{"compound": "WAlB3", "space_group": "Cm", "system": "keeping the CrAlB3 lattice", "method": "PBE", "electronic DOS in a window of about ±0.2 eV centered on the Fermi energy [states/eV per atom]": 0.094}
{"compound": "HfZrO4", "space_group": "Pmmn", "system": "-1.6% biaxial strain in the (001) plane", "method": "PBE", "atomic volume [Å³/atom]": 11.1}
{"compound": "ordered In0.5Al0.5N", "space_group": "R-3m", "method": "PBEsol", "atomic volume [Å³/atom]": 10.4}
{"compound": "cubic caesium tin bromide", "space_group": "Pm-3m", "system": "-2% strain applied along the [110] axis", "method": "PBE+D3(BJ)", "calculated minimum direct band gap [eV]": 0.406}
{"compound": "GeSiN2O", "space_group": "P1", "system": "P1-ordered, unlike-pair fraction 62%", "method": "MS2", "calculated bandgap energy [eV]": 3.83}
{"compound": "InGaAlP3", "space_group": "Cm", "method": "PBEsol", "lattice parameter along the a axis [Å]": 13.11, "cell length b [Å]": 3.949, "length of lattice vector c [Å]": 5.596, "crystallographic density D_x [g cm⁻³]": 3.860, "average nearest-neighbor distance ⟨d_NN⟩ [Å]": 2.385, "∠(a, c) of the conventional cell [deg]": 115.2}
{"compound": "Pb2CaMoO6", "space_group": "Fm-3m", "method": "PET-OMAD-S (machine-learned potential)", "min. optical phonon freq. at Γ (imag. as negative) [cm⁻¹]": -196.2}
{"compound": "MgZn3S4", "space_group": "Pm", "system": "+2.4% uniaxial strain along [010]", "method": "RPBE", "E_strained − E_unstrained [meV atom⁻¹]": 2.596, "longitudinal stress in uniaxial tension (+) or compression (−) [GPa]": 1.536}
{"compound": "1T-hafnium(IV) selenide", "system": "(0001) plane strained biaxially by +1.6%", "method": "PET-OMAD-S+D3(BJ) (machine-learned potential)", "atomic volume [Å³/atom]": 23.1}
{"compound": "In3GaTeSe3", "space_group": "P3m1", "system": "under uniaxial strain of +2% in the [0001] direction, other dimensions fixed", "method": "PBE+D3(BJ)", "directional harmonic mean hole mass ⟨1/m_h*⟩⁻¹ [m₀]": 0.145, "E_strained − E_unstrained [meV atom⁻¹]": 1.131, "longitudinal stress in uniaxial tension (+) or compression (−) [GPa]": 0.619}
{"compound": "Be2Zn2STe3", "space_group": "Cm", "system": "(001) plane strained biaxially by +3%", "method": "PBEsol", "maximum distance from Be to its first-shell neighbors [Å]": 2.145, "strain component in the direction normal to (001) [%]": -2.341}
{"compound": "Pb8Sb4OH2", "space_group": "I4/mmm", "system": "keeping the Ba8Sb4OH2 lattice", "method": "PBEsol", "calculated bandgap energy [eV]": 0.00}
{"compound": "GeSe", "space_group": "P63/mmc", "method": "r2SCAN", "total DOS at the Fermi energy [states/eV per atom]": 0.123}
{"compound": "PdCuPtSn", "space_group": "F-43m", "system": "keeping the AgCuPtSn lattice", "method": "PBE", "average nearest-neighbor distance ⟨d_NN⟩ [Å]": 2.796, "average Pd-site bond length (8 nearest neighbors) [Å]": 2.796}
{"compound": "YInAl2As4", "space_group": "P4/mmm", "method": "r2SCAN", "crystallographic density D_x [g cm⁻³]": 5.385, "average nearest-neighbor distance ⟨d_NN⟩ [Å]": 2.741, "lattice parameter along the a axis [Å]": 3.934, "length of lattice vector c [Å]": 11.11, "average Y-site bond length (6 nearest neighbors) [Å]": 2.807}
{"compound": "CdPdO2", "space_group": "Pmna", "method": "WC", "remark": "doubtful: it includes the strain energy of another functional's geometry", "E_f [eV atom⁻¹]": -0.71}
{"compound": "CsCa2Nb3O10", "space_group": "P4/mmm", "method": "r2SCAN", "atomic volume [Å³/atom]": 14.6}
{"compound": "ZrTiV2Si4", "space_group": "Pmm2", "method": "PET-OMat-S (machine-learned potential)", "remark": "without LO-TO splitting", "highest optical phonon frequency at Γ [cm⁻¹]": 404}
{"compound": "RbCd2AsS", "space_group": "I-4m2", "method": "mBJ", "CBM effective mass [m₀]": 0.14}
{"compound": "InGaO3", "space_group": "R32", "system": "(0001) plane strained biaxially by -1%", "method": "PET-OMat-S (machine-learned potential)", "atomic volume [Å³/atom]": 11.5, "expt.": "unstrained InGaO3 (P63/mmc): volume = 11.42 Å³/atom (diffraction)"}
{"compound": "InAl2AsSb2", "space_group": "Cm", "method": "LDA", "directional harmonic mean hole mass ⟨1/m_h*⟩⁻¹ [m₀]": 0.135, "Hill shear modulus [GPa]": 31.00, "modulus of elasticity (Hill average) [GPa]": 78.82, "ν (Hill average)": 0.271, "calculated Vickers hardness (empirical relation) [GPa]": 4.682}
{"compound": "zincblende boron monophosphide", "space_group": "F-43m", "system": "(001) plane strained biaxially by +1.6%", "method": "PBE", "remark": "without LO-TO splitting", "highest optical phonon frequency at Γ [cm⁻¹]": 781, "expt.": "unstrained BP (zinc blende, F-43m): highest zone-centre phonon = 794 cm⁻¹ (300 K, Raman scattering)"}
{"compound": "Rb2VPAs", "space_group": "Immm", "system": "at 3 GPa", "method": "PBE", "magnetic moment per atom [μ_B/atom]": 0.40}
{"compound": "trigonal tellurium", "space_group": "P3121", "system": "(0001) plane strained biaxially by -2%", "method": "HSE06", "calculated minimum direct band gap [eV]": 0.432, "expt.": "unstrained Te (P3121): band gap = 0.33 eV (298 K)"}
{"compound": "Sn3S5Se", "space_group": "P3m1", "method": "r²SCAN+D3(BJ)-ATM+SOC", "directional harmonic mean hole mass ⟨1/m_h*⟩⁻¹ [m₀]": 0.525}
{"compound": "Al4P2AsSb", "space_group": "Cm", "method": "PBE", "calculated bandgap energy [eV]": 0.80}
{"compound": "ordered Cd0.5Zn0.5O", "space_group": "R3m", "system": "(0001) plane strained biaxially by -0.5%", "method": "PET-OMat-S (machine-learned potential)", "atomic volume [Å³/atom]": 14.5}
{"compound": "Ti2PtAl5", "space_group": "P2", "method": "PBE", "remark": "doubtful: it includes the strain energy of another functional's geometry", "E_f [eV atom⁻¹]": -0.38}
{"compound": "CsScI4", "space_group": "Cmmm", "method": "r2SCAN", "atomic volume [Å³/atom]": 50.8}
{"compound": "SiNiGe", "space_group": "P63/mmc", "method": "PBE", "remark": "doubtful: it includes the strain energy of another functional's geometry", "E_f [eV atom⁻¹]": 0.27}
{"compound": "TiTaAgCu2", "space_group": "I4mm", "method": "PBEsol", "atomic volume [Å³/atom]": 14.6}
{"compound": "W4S7Te", "space_group": "P3m1", "method": "PET-OMAD-S+D3(BJ) (machine-learned potential)", "compression modulus [GPa]": 80}